{"compound": "Sn4Ge9Si3", "space_group": "#156", "method": "MACE-MPA-0 (machine-learned potential)", "K0 [GPa]": 64}
{"compound": "ZnPbS2", "space_group": "#160", "method": "DFT-r2SCAN", "calculated minimum direct energy gap [eV]": 2.077}
{"compound": "PbSbO2Cl", "space_group": "Cmcm", "system": "Ga substituting for Pb, 1 in 6", "method": "DFT-HSE06", "remark": "doubtful", "calculated maximum gap around the Fermi energy [eV]": 1.651}
{"compound": "NbMoAl10", "space_group": "P312", "system": "neutral Nb-on-Al antisite (site 1 of 5), 36-atom cell, from the pure elements", "method": "rev-vdW-DF2", "remark": "doubtful: it includes the strain energy of another functional's geometry", "formation energy E_f [eV]": 0.32}
{"compound": "rhombohedral TiBaO3", "system": "Ta(Ti), site fraction 1/7", "method": "DFT-PBE", "substitution energy [eV]": 0.65}
{"compound": "NbTaCN", "space_group": "#160", "system": "neutral O(i), relative to the pure elements, supercell of 28 atoms", "method": "DFT-r2SCAN", "remark": "doubtful: it includes the strain energy of another functional's geometry", "formation energy E_f [eV]": 1.61}
{"compound": "MoIrO5", "space_group": "#6", "method": "DFT-r2SCAN", "electronic DOS in a window of about ±0.4 eV centered on the Fermi energy [states/eV per atom]": 0.273}
{"compound": "Al3GaN4", "space_group": "#8", "system": "(010)-oriented surface, film thickness 7.8 Å", "method": "HSE06@PBE", "calculated minimum direct energy gap [eV]": 3.723, "experiment": "Al0.75Ga0.25N (alloy, wurtzite, P63mc): band gap 5.25 eV (film, 300 K, deep-UV photoluminescence)"}
{"compound": "Al6As5P", "space_group": "#157", "system": "(10-10)-oriented surface, film thickness 6.0 Å", "method": "DFT-PBE", "EA [eV]": 4.45}
{"compound": "PbSn3S4", "space_group": "#221", "method": "PET-OMat-S (machine-learned potential)", "polycrystalline longitudinal sound velocity [km/s]": 3.980, "polycrystalline transverse sound velocity [km/s]": 2.135, "ΘD (elastic) [K]": 241.0}
{"compound": "Mg4TeSe3", "space_group": "#160", "system": "at a (0001) biaxial strain of -3%, indices referred to the ordered structure's axes", "method": "DFT-r2SCAN", "calculated maximum gap around the Fermi energy [eV]": 1.939, "calculated energy separation between the highest filled and lowest empty states [eV]": 1.939}
{"compound": "β-MgAgSb", "space_group": "#129", "system": "(100)-oriented surface, film thickness 6.7 Å", "method": "DFT-PBE", "work function [eV]": 4.34}
{"compound": "CaMgO2", "space_group": "#166", "system": "(10-10)-oriented surface, film thickness 5.5 Å", "method": "HSE06@PBE", "calculated minimum direct energy gap [eV]": 3.768}
{"compound": "AlGa2SbAs2", "space_group": "#156", "system": "(11-20)-oriented surface, film thickness 4.1 Å", "method": "DFT-r2SCAN", "calculated band gap Eg [eV]": 1.82}
{"compound": "MoW", "space_group": "#10", "method": "DFT (LDA)", "electronic DOS in a window of about ±0.4 eV centered on the Fermi energy [states/eV per atom]": 0.569}
{"compound": "SrH2", "system": "(111) film, about 10 Å thick, with Br for the outermost H", "method": "DFT-r2SCAN", "EA [eV]": 4.64}